Simulation summary

We ran PET-MAD, anharmonic (SCPH), static frequency at 300 K, on a structure that the potential relaxed and DFT didn't on Na2Li2Ag2Se3 (I4mm) (temperature: 300) and found that its static frequency of the lowest optical mode at Γ at 300 K by SCPH in a learned potential is 40 cm⁻¹.
We ran DFT (r2SCAN) on Sc3SbO7 (R-3) and found that its volume is 11.4 Å³ per atom.
When CaGaN (P4/nmm) is calculated with DFT (r2SCAN), the phonon-limited resistivity at 300 K is 14.1 μΩ cm.
When RbSr(CO$_{3}$)F (P-6m2) is calculated with at 0 K, r2SCAN, the largest clamped Pockels coefficient r is 3.26 pm/V, the clamped n³r in the best direction is 12.2 pm/V and the largest clamped n³r over the permittivity along the field is 1.60 pm/V.
When Ba$_{2}$AcN$_{2}$Cl (P-3m1) is calculated with DFT (r2SCAN), the electronic permittivity is 5.76.
We ran linear response in PBEsol on ScAg$_{2}$Al (Fm-3m) and found that its electron-phonon coupling λ is 0.34.
When Li2S (Pnma) is calculated with r2SCAN+D4, the magnetic moment is 0.00 μB per atom.
When NaAcTi$_{2}$O$_{6}$ (Amm2) is calculated with DFT (r2SCAN), the electronic permittivity is 5.50, the lowest optical vibration is 49 cm⁻¹, the highest vibration at Γ, with the longitudinal shift is 913 cm⁻¹ and the frequency of Na in step with its own copies is 120 cm⁻¹.
When RbBO$_{2}$ (Fd-3m) is calculated with DFT (r2SCAN), the density is 4.95 g/cm³.
When Sc$_{2}$Ta$_{4}$O$_{2}$Se$_{11}$ (P-1) is calculated with evGW0 from r2SCAN, the least direct gap by evGW0 is 1.33 eV.
We ran a learned potential, on a structure that the potential relaxed and DFT didn't on KB$_{2}$F$_{7}$ (C2/c) and found that its volume by a learned potential, on a structure that it relaxed and DFT didn't is 13.50 Å³ per atom, its formation energy by a learned potential, on a structure that it relaxed and DFT didn't is -3.161 eV per atom and its energy above rivals by a learned potential, on a structure that it relaxed and DFT didn't is 21 meV per atom.
We ran DFT (r2SCAN) on InVO$_{4}$ (I4$_{1}$/a) and found that its density is 5.81 g/cm³, its energy above competing phases is 47 meV/atom and its cohesive energy is 5.31 eV/atom. In the lab, InVO4 (phase not stated) shows a density of 4.61 g/cm³ (crystalline phase).
We ran r2SCAN+rVV10 on K$_{6}$CdTe$_{4}$ (P6$_{3}$mc) (remark: without LO-TO splitting) and found that its highest zone-center phonon is 153 cm⁻¹.
When YSe (P-6m2) is calculated with DFT (r2SCAN), the magnetic moment is 0.43 μB per atom.
We ran DFT (PBEsol) on ScTiN$_{2}$ (I4$_{1}$/amd) and found that its logarithmic mean energy of the phonons that couple is 38.6 meV, its London penetration depth without defects is 43 nm, its coherence length without defects is 168 nm, its spread of the superconducting gap over the Fermi surface is 50 % and its product of λ and the phonons' mean square energy is 1057 meV².
We ran hybrid DFT (HSE06) on KIrSeS (P3m1) and found that its calculated least direct gap is 2.36 eV.
We ran DFT (r2SCAN) on LaY$_{4}$Pd$_{3}$ (P4/mmm) and found that its density is 6.75 g/cm³, its energy above competing phases is 52 meV/atom, its cohesive energy is 4.73 eV/atom and its states at Fermi level is 0.75 per eV per atom.
When In$_{3}$SbTe$_{3}$ (R3m) is calculated with r2SCAN+rVV10, the magnetic moment is 0.00 μB per atom.
We ran DFT (r2SCAN) on Ti$_{2}$MoB$_{4}$ (Pmm2) and found that its magnetic moment is 0.00 μB per atom.
When KBaOs4P4 (Cmmm) is calculated with DFT (r2SCAN), the density is 8.76 g/cm³, the energy above competing phases is -13 meV/atom, the cohesive energy is 5.54 eV/atom and the states at Fermi level is 0.40 per eV per atom.
We ran r2SCAN's bands with HSE06's correction to the gap (with spin-orbit coupling) on Ba$_{2}$AlNbO$_{6}$ (Fm-3m) (temperature: 600, doping: 21) and found that its calculated band gap with spin-orbit coupling, negative for an overlap is 4.46 eV.
We ran r2SCAN+rVV10 on K$_{2}$ReP$_{2}$ (Ibam) (remark: the magnetic order is undecided) and found that its largest atomic moment is 0.17 μB, its magnetisation is 0.03 T, its size of the spin polarisation at Fermi level is 73 % and its lead of parallel spins over the best other order is 10 meV per magnetic atom.
When wolframite-type FeVO$_{4}$ (P2/c) is calculated with r2SCAN+U, the magnetic moment is 0.00 μB per atom.
We ran rev-vdW-DF2 on KH (Fm-3m) and found that its density is 1.49 g/cm³ and its energy above competing phases is -88 meV/atom. Experimentally, KH (Fm-3m) has a density of 1470 kg/m³ (298 K).
We ran linear response in r2SCAN on LaAuCd (P-62m) and found that its electron-phonon coupling λ is 0.57.
We ran DFT (r2SCAN) on Rh4AgIn24Sn4 (P4/m) (wavelength: 633, thickness: 10) and found that its yellowness b* is 1, its chroma C* is 1, its share of sunlight that a flat surface absorbs is 30 %, its transmittance of daylight through a film 10 nm thick is 15 %, its width of the hyperbolic range of photon energy is 0.00 eV and its contrast of the reflectance between polarisations at 633 nm is 1 points.
When YPaIr$_{2}$Ge$_{4}$ (Immm) is calculated with DFT (r2SCAN), the formation energy is -0.79 eV per atom.
We ran r2SCAN, from the optical spectrum on Nb$_{3}$B$_{4}$ (Immm) and found that its plasma energy of the free electrons is 5.84 eV.
When defect chalcopyrite HgIn$_{2}$Se$_{4}$ is calculated with HSE06+D3, the calculated least direct gap is 1.47 eV, the density is 6.44 g/cm³ and the energy above competing phases is -35 meV/atom. As measured, HgIn2Se4 (I-4) has a band gap of 1.45 eV and a density of 6.3 g/cm³ (defect chalcopyrite).
When K$_{2}$MgH$_{4}$ (I4/mmm) (carriers: holes) is calculated with full matrix elements in PBEsol, on HSE06's bands, the hole mobility from full matrix elements is 12 cm²/(V s).
We ran BEEF-vdW on Ni$_{3}$In$_{2}$Se$_{2}$ shandite (compare: mixture) and found that its formation energy in BEEF-vdW is -0.290 eV per atom, its spread of the formation energy over BEEF-vdW's ensemble is 0.065 eV per atom, its spread of the energy above the mixture of its competing phases is 54 meV per atom and its share of the ensemble in which it lies below the mixture of its competing phases is 44 %.
When wurtzite-derived Zn$_{2}$SbN$_{3}$ is calculated with r2SCAN+rVV10, the magnetic moment is 0.00 μB per atom.